{"compound": "tetragonal BCu2GaS4", "space_group": "#82", "method": "HSE06", "computed E_g^dir [eV]": 3.08, "computed band-gap energy (incl. SOC) [eV]": 3.07}
{"compound": "Ag2CdSiS4", "space_group": "I-42m", "method": "HSE06", "computed E_g [eV]": 2.11, "measured": "Ag2CdSiS4 (Pmn21): band gap 2.56 eV (powder, diffuse reflectance)"}
{"compound": "triclinic Cl4Sr", "space_group": "#2", "method": "r2SCAN", "incompressibility [GPa]": 12}
{"compound": "orthorhombic GaTb3Te2", "space_group": "#71", "system": "temperature: 300, mass of: Ga, mass: 280.0", "method": "Boltzmann equation in the hybrid HSE06, with Ga's mass set to 280", "remark": "without scattering by electrons; metallic, and in good metals electrons carry most of the heat; the lattice part leaves out scattering by electrons, so may be too high", "average κ_L at 300 K (HSE06 BTE, one element's mass modified) [W m-1 K-1]": 8.61, "κ_L along the highest-κ_L direction with one element's mass modified (BTE, HSE06, 300 K) [W m-1 K-1]": 13.18, "HSE06 Boltzmann-transport lattice thermal conductivity κ_l along the poorest-conducting direction at 300 K after mass substitution on one element [W m-1 K-1]": 5.83, "κ_L,max/κ_L,min at 300 K (HSE06 phonon BTE, mass of one element altered)": 2.26, "directionally averaged lattice thermal conductivity of the isotopically pure crystal at 300 K from the Boltzmann transport equation using HSE06, with an altered atomic mass for one element [W m-1 K-1]": 8.81, "κ_L along a at 300 K (HSE06 BTE, one element's mass changed) [W m-1 K-1]": 6.82}
{"compound": "hexagonal Ba4Ga5Zn3", "space_group": "#187", "method": "r2SCAN", "second-largest principal plasma energy ħω_p as a fraction of the largest": 1, "total solar absorptance of a smooth, flat surface [%]": 47, "light transmittance τ_v of a layer of thickness 10 nm under daylight illumination [%]": 50, "localized surface plasmon resonance quality factor −ε_1/ε_2 at 633 nm": 0.67, "spectral reflectance at 633 nm [%]": 57, "polarization-dependent reflectance difference (633 nm) [points]": 34}
{"compound": "orthorhombic Bi6In2Sr5", "space_group": "#55", "method": "r2SCAN", "incompressibility [GPa]": 31}
{"compound": "orthorhombic potassium manganese chloride", "space_group": "#62", "method": "r2SCAN+rVV10", "magnetic moment per atom [μB/atom]": 0.00}
{"compound": "ScPb", "space_group": "I41/amd", "method": "Meep, on r2SCAN", "365 nm extinction ratio as a wire-grid polarizer [dB]": 28.5, "wire-grid transmission for the passed polarisation at 365 nm [%]": 68}
{"compound": "orthorhombic CaO4Tm2", "space_group": "#62", "method": "r2SCAN", "remark": "4f moments left out", "magnetic moment per atom [μB/atom]": 0.00}
{"compound": "tetragonal CuInMg2Se4", "space_group": "#121", "method": "r2SCANh", "computed E_g [eV]": 1.82}
{"compound": "orthorhombic Br2I2Nb", "space_group": "#71", "system": "scheme: MBD-FI, parts: chains", "method": "HSE06+MBD-FI (on r2SCAN+D3's structures)", "interchain E_b (HSE06+MBD-FI) [meV/Å]": 136}
{"compound": "monoclinic O3Pr3Sb", "space_group": "#12", "method": "r2SCAN+rVV10", "density [g/cm3]": 6.57, "E_hull (compound itself excluded from the hull) [meV/atom]": 22}